Relaxed structures from a DFT study of interstitial F in BaTiO3 (R3m)

They can include metastable forms and reference structures, such as a clean host or a free molecule. Learned potentials proposed many of the starting structures, and made any amorphous part.

A periodic cell (Ba12FO36Ti12, charge -1), relaxed in r2SCAN with forces of up to 0.24 eV/Å left:
61
Lattice="-5.6797 6.5584 -4.6628 2.8399 8.198 4.6628 5.6797 6.5584 -4.6628" pbc="T T T"
Ba -0.005 13.123 -9.298
O -2.888 9.787 -6.887
Ba 0.007 9.831 -6.909
O 2.786 9.818 -6.943
O 1.336 12.289 -6.928
O -0.04 14.729 -6.928
Ti -0.02 13.132 -5.892
Ti 2.891 8.218 -5.842
Ti -2.893 8.265 -5.796
Ba -0.004 6.573 -4.652
O 4.169 8.977 -4.672
Ba 2.826 11.498 -4.65
O -2.867 6.493 -4.599
O 2.765 6.579 -4.591
O -1.469 9.008 -4.58
O 1.352 9.041 -4.562
O 1.412 13.936 -4.582
O 4.212 13.934 -4.63
Ba -0.053 16.324 -4.555
O 2.796 16.392 -4.629
O -0.022 11.439 -4.545
O 1.544 19.204 -4.054
Ti -2.76 4.942 -3.491
Ti 2.817 4.982 -3.496
Ti 0.009 9.844 -3.527
Ti 5.711 9.861 -3.523
Ti 2.799 14.833 -3.521
O -4.095 10.265 -2.832
Ba 5.6 13.251 -2.381
Ba -0.008 3.299 -2.333
O -1.491 5.693 -2.329
Ba -2.832 8.13 -2.286
O -0.04 8.175 -2.258
Ba 2.833 8.233 -2.306
O 4.263 10.657 -2.277
O -2.882 13.081 -2.268
Ba 0.029 13.124 -2.3
O -1.455 15.512 -2.313
O 1.418 15.547 -2.296
O 4.197 15.585 -2.298
O 1.34 5.761 -2.24
O -1.423 10.668 -2.239
O 1.435 10.658 -2.245
O 2.829 13.063 -2.243
O 4.172 5.892 -2.079
Ti -2.699 11.508 -1.165
Ti 2.889 11.486 -1.213
F 6.719 11.493 -1.151
Ti 0.053 6.612 -1.132
O 1.321 2.307 -0.153
O -0.067 4.885 0.021
Ba 2.853 4.964 0.004
O 1.36 7.363 0.027
Ba 0.018 9.845 0.04
O -1.458 12.248 -0.005
O 4.215 7.401 0.126
O 2.818 9.799 0.082
O 1.38 12.295 0.071
O 4.272 12.29 0.064
Ti 2.917 8.214 1.182
O 1.361 9.028 2.393
